Calculated properties

crystal	space group	case	theory	remark	result	measured
NaTaO3 in its perovskite form	-	(001) film at -3% biaxial strain, space group Pna21, pseudocubic axes a ≤ b	DFT-PBEsol	not checked against measurements	lattice parameter a 3.774 angstrom; unit-cell dimension b 3.774 angstrom; c 3.966 angstrom; cell volume per formula unit 56.48 Å3; mean octahedron–anion–octahedron bond angle 154.3 deg	-
polar orthorhombic ZrO2 (space group Pca2_1) with 3.12% of the cations replaced by Ba and 6.25% by Ta	-	zero stress, one Zr29Ta2BaO64 special quasirandom structure (SQS)	DFT-r2SCAN	not checked against measurements	lattice parameter a 5.304 angstrom; cell length b 5.088 angstrom; lattice parameter c 5.117 angstrom	-
sphalerite-type ZnO with Cd occupying 4.17% of the cation sublattice	-	zero stress, one Zn46Cd2O48 special quasirandom structure (SQS)	r²SCAN+rVV10	not checked against measurements	lattice parameter a 4.559 angstrom	-
Al0.83Sc0.17N with 16.7% cation-site Y doping in the layered-hexagonal (h-BN-type) phase, layers held planar	-	zero stress, one Al32Sc8Y8N48 special quasirandom structure (SQS)	DFT-PBEsol	not checked against measurements	lattice parameter a 3.479 angstrom; lattice parameter c 4.399 angstrom	-
rock-salt ZrN	Fm-3m	-	DFT-r2SCAN	-	lattice parameter a 4.586 angstrom	a = 4.567 Å (NaCl type)
epsilon1-Cu3Ge	-	with b the longer of the a and b axes	DFT-r2SCAN	-	lattice parameter a 4.1694 angstrom; unit cell dimension b 5.2348 angstrom; c 4.5298 angstrom	a = 4.2 Å (on the paper's own axes)
180-degree domain wall lying in the (100) plane of tetragonal Pb0.833Sr0.167TiO3	-	one randomly generated configuration with 180 sites	r²SCAN+rVV10	-	a-axis lattice parameter (single domain) 3.889 angstrom; single-domain lattice parameter c 4.104 angstrom	-
polar orthorhombic (Pca21) Hf0.5Zr0.5O2 with Al on 6.25% of the cation sites and compensating vacancies on 1.56% of the O sites	-	(111) film at -2% biaxial strain, one quasi-random Hf15Zr15Al2O63 cell	r²SCAN+rVV10	not checked against measurements; the polar phase is strongly distorted	lattice parameter a 5.217 angstrom; cell length b 5.025 angstrom; lattice parameter c 5.044 angstrom	-
wz-GaN:Zn,Zr with 16.7% Zn and 16.7% Zr as percentages of all cation sites	-	zero stress, one Ga32Zn8Zr8N48 special quasirandom structure (SQS)	r²SCAN+rVV10	not checked against measurements	lattice parameter a 3.267 angstrom; lattice parameter c 5.213 angstrom	-
zinc blende AlN with Yb on 8.33% of the cation sites	-	stress-free, one quasi-random Al44Yb4N48 cell	DFT-PBEsol	not checked against measurements	lattice parameter a 4.439 angstrom	-
wurtzite GaN doped with 8.33% In on the cation sites	-	(0001)-oriented film at +1% biaxial strain, single Ga44In4N48 special quasirandom structure	DFT (LDA)	not checked against measurements	lattice parameter a 3.214 angstrom; lattice parameter c 5.156 angstrom	-
wurtzite Al0.67Sc0.33N with Ti on 4.17% of the cation sites and C on 4.17% of the anion sites	-	stress-free, one quasi-random Al30Sc16Ti2C2N46 cell	DFT-r2SCAN	not checked against measurements	lattice parameter a 3.286 angstrom; lattice parameter c 4.986 angstrom	-
anatase-type TiO2 containing 1 oxygen vacancy and 2 Ti-site Al for every 12 formula units	-	P1, one SQS, σ_ij = 0, ideal anatase frame with a ≤ b	DFT-PBEsol	not checked against measurements	lattice parameter a 3.708 angstrom; unit-cell dimension b 3.829 angstrom; c 9.609 angstrom; cell volume per formula unit 34.11 Å3; maximum deviation of the cell angles from 90° 0.6 deg	-
LaAlO3 in its perovskite form	-	(111) epitaxial film at a biaxial misfit strain of +2%, R-3c phase, pseudocubic axes chosen so that a ≤ b ≤ c	DFT-PBEsol	not checked against measurements	lattice parameter a 3.815 angstrom; unit-cell dimension b 3.815 angstrom; c 3.815 angstrom; cell volume per formula unit 55.51 Å3; mean octahedron–anion–octahedron bond angle 165.8 deg; maximum deviation of the cell angles from 90° 1.2 deg	-
CsCl-type ZrRu	-	-	RPBE	-	lattice parameter a 3.289 angstrom	a = 3.253 Å (diffraction)
polar orthorhombic (Pca21) ZrO2 with Y on 12.5% of the cation sites and compensating vacancies on 3.12% of the O sites, with the dopants clustered on neighbouring sites	-	stress-free, Zr28Y4O62 cell	DFT-HSE06	not checked against measurements; the polar phase is strongly distorted	lattice parameter a 5.258 angstrom; cell length b 5.102 angstrom; lattice parameter c 5.134 angstrom	-